First-principles data

formula, space group, case, method, result, experimental value
CdSbSnI, Pmmn, P = 2 GPa, PBE+D3(BJ), cell parameter a 4.185 Å; b 4.226 Å; unit cell dimension c 12.87 Å; ρ 7.000 g/cc; nearest-neighbor distance averaged over all atoms 3.032 Å; minimum first-shell coordination distance d_min of Sn 3.068 Å, -
TiKAsCl₂, P6̄m2, -, DFT-PBE, cell parameter a 4.353 Å; unit cell dimension c 8.620 Å; ρ 2.732 g/cc; nearest-neighbor distance averaged over all atoms 2.604 Å, -
lanthanum aluminum oxide, I4/mcm, -, DFT-r2SCAN, cell parameter a 5.349 Å; unit cell dimension c 7.603 Å; ρ 6.532 g/cc; nearest-neighbor distance averaged over all atoms 2.030 Å; minimum first-shell coordination distance d_min of Al 1.901 Å; d_max from Al to its first coordination shell 1.901 Å, "LaAlO3 (rhombohedral perovskite, R-3c): density 6.51 g/cm³"
Zn₂PCl, P3m1, ε_biax = +2% in the (0001) plane, PBE+D3(BJ), cell parameter a 4.039 Å; unit cell dimension c 6.466 Å; ρ 3.585 g/cc; nearest-neighbor distance averaged over all atoms 2.359 Å; minimum first-shell coordination distance d_min of Zn 2.258 Å; d_max from Zn to its first coordination shell 2.581 Å, -
HgAl2Se4, Fd-3m, -, DFT-PBE, cell parameter a 11.00 Å; ρ 5.693 g/cc; nearest-neighbor distance averaged over all atoms 2.607 Å, "a = 10.78 Å (diffraction), density 6.06 g/cm³ (spinel, metastable high-pressure phase, X-ray density)"
CdZnSnO4, Pmma, -, DFT-PBE, cell parameter a 6.268 Å; b 3.306 Å; unit cell dimension c 9.071 Å; ρ 6.368 g/cc; nearest-neighbor distance averaged over all atoms 2.061 Å; minimum first-shell coordination distance d_min of Sn 2.003 Å, -
NiFe₂, P3̄m1, ε_biax = -1.2% in the (0001) plane, DFT-PBE, cell parameter a 3.980 Å; unit cell dimension c 2.476 Å; ρ 8.331 g/cc; nearest-neighbor distance averaged over all atoms 2.431 Å; minimum first-shell coordination distance d_min of Ni 2.452 Å; d_max from Ni to its first coordination shell 2.476 Å, -
Ga₂BaAs₂, P2₁/c, ε_biax = -4.5% in the (010) plane, DFT-PBEsol, cell parameter a 7.114 Å; b 10.26 Å; unit cell dimension c 7.294 Å; ρ 5.900 g/cc; nearest-neighbor distance averaged over all atoms 2.608 Å; minimum first-shell coordination distance d_min of As 2.460 Å, "Ga2BaAs2 (P21/c): a = 7.495 Å (single crystal, single-crystal X-ray diffraction, on the paper's own axes); unstrained Ga2BaAs2 (phase not stated): density 5.53 g/cm³ (200 K, calculated from X-ray cell)"
GaIn₅Sb₆, Pm, -, DFT-PBEsol, cell parameter a 7.882 Å; b 4.584 Å; unit cell dimension c 11.18 Å; ρ 5.651 g/cc; nearest-neighbor distance averaged over all atoms 2.766 Å; lattice parameter β (conventional cell) 90.12 degrees, -
Co₂Nb, Fd3̄m, -, DFT-PBEsol, cell parameter a 6.636 Å; ρ 9.581 g/cc; nearest-neighbor distance averaged over all atoms 2.481 Å, a = 6.755 Å (MgCu2 type)
cesium sodium lanthanum chloride, P4/mmm, -, DFT-r2SCAN, cell parameter a 7.749 Å; unit cell dimension c 5.601 Å; ρ 3.162 g/cc; nearest-neighbor distance averaged over all atoms 2.973 Å; minimum first-shell coordination distance d_min of Cs 3.875 Å; d_max from Cs to its first coordination shell 3.918 Å, "Cs2NaLaCl6 (elpasolite, Fm-3m): density 3.26 g/cm³ (single crystal, Ce-doped)"
MoWS₃Se, Cm, ε_biax = -3% in the (100) plane, PBE+D3(BJ), cell parameter a 25.36 Å; b 3.087 Å; unit cell dimension c 5.347 Å; ρ 7.386 g/cc; nearest-neighbor distance averaged over all atoms 2.406 Å; minimum first-shell coordination distance d_min of W 2.379 Å, -
AlTi₂N, P6₃/mmc, ε_biax = -3% in the (0001) plane, DFT-PBEsol, cell parameter a 2.876 Å; unit cell dimension c 13.77 Å; ρ 4.607 g/cc; nearest-neighbor distance averaged over all atoms 2.229 Å; minimum first-shell coordination distance d_min of N 2.037 Å; d_max from N to its first coordination shell 2.037 Å, "unstrained AlTi2N (P63/mmc): a = 2.99, c = 13.61 Å, density 4.31 g/cm³ (ceramic)"
B20 NiSi, P213, -, DFT-PBE, cell parameter a 4.518 Å; ρ 6.249 g/cc; nearest-neighbor distance averaged over all atoms 2.365 Å; minimum first-shell coordination distance d_min of Si 2.365 Å; d_max from Si to its first coordination shell 2.450 Å, "NiSi (orthorhombic, Pnma): density 5.92 g/cm³ (theoretical density)"
SbB₅P₆, P6̄2m, P = 2 GPa, PBE+D3(BJ), cell parameter a 5.834 Å; unit cell dimension c 6.350 Å; ρ 3.209 g/cc; nearest-neighbor distance averaged over all atoms 1.905 Å; average Sb-site bond length (3 nearest neighbors) 2.363 Å, -
Pd₂PtTiSi₄, Pm, uniaxial strain ε = -1% along [010], DFT-PBEsol, cell parameter a 5.559 Å; b 3.430 Å; unit cell dimension c 6.239 Å; ρ 7.931 g/cc; nearest-neighbor distance averaged over all atoms 2.458 Å; minimum first-shell coordination distance d_min of Si 2.420 Å, -
NiCo₂FeB₂, Fmm2, ε_biax = -2% in the (100) plane, DFT-PBEsol, cell parameter a 4.254 Å; b 6.910 Å; unit cell dimension c 6.811 Å; ρ 8.427 g/cc; nearest-neighbor distance averaged over all atoms 2.086 Å; minimum first-shell coordination distance d_min of B 2.078 Å, -
MoWS₄, Pm, ε_biax = -2.4% in the (001) plane, PBE+D3(BJ), cell parameter a 5.548 Å; b 3.109 Å; unit cell dimension c 12.04 Å; ρ 6.568 g/cc; nearest-neighbor distance averaged over all atoms 2.400 Å; minimum first-shell coordination distance d_min of W 2.382 Å, -
MgGeN2, P3m1, -, DFT-PBEsol, cell parameter a 3.210 Å; unit cell dimension c 5.372 Å; ρ 4.328 g/cc; nearest-neighbor distance averaged over all atoms 1.876 Å, "MgGeN2 (Pna21): density 4.41 g/cm³ (X-ray density, X-ray powder diffraction)"
Bi₂MnSe₂Te₂, -, 2D sheet, DFT-PBE, cell parameter a 4.237 Å; nearest-neighbor distance averaged over all atoms 2.889 Å; separation of the outermost nuclei along the surface normal 10.61 Å, -
WMg, Cmmm, ε_biax = -1% in the (010) plane, DFT-PBEsol, cell parameter a 3.321 Å; b 4.245 Å; unit cell dimension c 4.651 Å; ρ 10.54 g/cc; nearest-neighbor distance averaged over all atoms 2.695 Å; minimum first-shell coordination distance d_min of Mg 2.695 Å, -
zincospiroffite (Zn₂Te₃O₈), -, ε_biax = +2% in the (001) plane, DFT-PBEsol, cell parameter a 12.83 Å; b 5.313 Å; unit cell dimension c 11.52 Å; ρ 5.505 g/cc; nearest-neighbor distance averaged over all atoms 1.939 Å; minimum first-shell coordination distance d_min of Zn 2.014 Å, "Zn2Te3O8 (C2/c): a = 12.673 Å (powder X-ray diffraction, on the paper's own axes)"
α-NaOH, Cmcm, -, DFT-PBE, cell parameter a 3.436 Å; unit cell dimension c 3.421 Å; ρ 1.970 g/cc; minimum first-shell coordination distance d_min of Na 2.332 Å; d_max from Na to its first coordination shell 2.446 Å, "a = 3.404 Å (alpha, orthorhombic, 300 K, Cmcm setting, synchrotron powder X-ray diffraction, on the paper's own axes), density 2.03 g/cm³"
Cu₃Au₃Li₄Ge₂, Cm, ε_biax = +3.6% in the (010) plane, DFT-PBE, cell parameter a 8.936 Å; b 5.319 Å; unit cell dimension c 9.480 Å; ρ 7.520 g/cc; nearest-neighbor distance averaged over all atoms 2.691 Å; minimum first-shell coordination distance d_min of Ge 2.529 Å, -